Calculated properties

tetragonal CdBeSi₂As₄ (I4̄, #82) was studied in r²SCANh, where its V/N equals 21.2 Å^3/atom.
Within the study of a defect in HSE06 (with r²SCAN+rVV10's lattice and size correction), silicon at the arsenic position (Si_{As}) in arsenolite (arsenic(III) oxide) is found to have an EC − ED (HSE06) of 3.74 eV, a HSE06 defect acceptor level above the VBM of 4.07 eV and a distance of the deepest charge transition level from the closer band edge, calculated with HSE06 of 1.69 eV.
A neutral Ag vacancy in Ag2HgGeS4 (Pc) was studied in r2SCAN, where its total magnetic moment difference (cell with one vacancy minus perfect cell) equals 0.00 μ_B.
monoclinic Pb₂Ca (C2/m, #12) was studied in r²SCAN+rVV10, where its D_calc equals 8.60 g/cm3, its decomposition energy ΔEd (compound minus competing phases) equals 47 meV per atom, its atomization energy per atom equals 3.25 eV per atom and its electronic DOS g(EF) equals 0.47 per eV per atom.
triclinic MoLuO₄ (P1̄, #2) was studied in r2SCAN, where its enthalpy of formation equals -2.83 eV per atom.
Within HSE06, BaSrTi2O6 (I4mm) is found to have a calculated band gap Eg of 3.38 eV. Measurements on Ba0.5Sr0.5TiO3 (alloy, Pm-3m) find an optical gap of 3.2 eV (film, spin-coated at 8000 rpm on Si, annealed at 850 C, Tauc plot from reflectance).
A (100)-oriented surface of skutterudite rhodium triarsenide was studied in r²SCAN+rVV10, where its work function equals 5.10 eV.
Within r2SCAN, monoclinic TiScN₂ (C2/m, #12) (ISPIN = 1) is found to have a calculated band gap Eg of 0.00 eV.
Within r2SCAN, hexagonal Ta₇Cu₃O₁₉ (P6₃/m, #176) is found to have a total magnetic moment per atom of 0.00 μB per atom.
Within the study of doping limits (r²SCAN, against HSE06's band edges), pyrite-type CdS₂ is found to have an n-type pinning energy below the CBM of 1.18 eV and a p-type Fermi-level pinning energy above the valence-band maximum of -0.70 eV.
Within r²SCAN+U, Li4Mn2Si3O10 (C2/c) is found to have a D_calc of 3.02 g/cm3 and a decomposition energy ΔEd (compound minus competing phases) of 18 meV per atom.
Within the study of adsorption in HSE06+D4 (starting from r²SCAN's structures), a (103)-oriented surface of tetragonal niobium monoarsenide (I4₁md, #109) is found to have an energy of adsorption of hydrogen from D4-corrected HSE06 of -0.98 eV.
monoclinic Al₂La₂Ge₃ (C2/m, #12) was studied in r²SCAN+rVV10, where its surface energy γ of the lowest-energy face in its most stable termination equals 0.81 J/m^2 and its work function of the most stable termination of the lowest-energy surface equals 3.95 eV.
hexagonal InHf₂N (P6₃/mmc, #194) was studied in r2SCAN, where its V/N equals 16.7 Å^3/atom.
Within a hybrid's calculation of manganese's light (HSE06 ΔSCF on r²SCAN+U's structure, scaled to measurement), geikielite (MgTiO3) (R-3) is found to have a Mn²⁺ emission energy of 1.704 eV.
Ca on Ru's site in Ru2SeS3 (P21) was studied in r²SCAN, against HSE06's band edges, where its position of the defect's donor level below E_CBM equals 0.71 eV and its trap depth of the deepest defect level, relative to the nearest band edge equals 0.71 eV.
Within r2SCAN, tetragonal Nb₃Si is found to have an enthalpy of formation of -0.48 eV per atom.
Within r²SCAN+rVV10, Nb2Te3 (C2/m) is found to have a V/N of 24.8 Å^3/atom.
Within HSE06, monoclinic BiLaO₄ (P2₁/c, #14) is found to have a calculated direct band gap of 3.08 eV.
La5Bi4Te (Immm) was studied in RPBE, where its H adsorption energy (RPBE) equals 0.31 eV, its adsorption energy of OH calculated with the RPBE functional equals -1.12 eV and its ΔE_H* − ΔE_OH* from RPBE equals 1.43 eV.
Within r²SCAN+U+rVV10, tetragonal RuCu₂O₅ (I4mm, #107) is found to have a calculated band gap Eg of 1.33 eV.
Within r2SCAN, zinc-blende boron monophosphide (F4̄3m, #216) is found to have a D_calc of 2.98 g/cm3, a decomposition energy ΔEd (compound minus competing phases) of -292 meV per atom and an atomization energy per atom of 5.26 eV per atom. Experimentally, it has a density of 2.9 g/cm³ and a cohesive energy of 984 kJ/mol (heats of formation).
monoclinic Sn₂BF₇ (P2₁/c, #14) was studied in HSE06, where its calculated band gap Eg equals 5.59 eV.
Within r²SCAN+rVV10, a (133̄)-oriented surface of monoclinic SnLi₂S₃ (C2/c, #15) is found to have an ionization potential (IP) of 6.12 eV.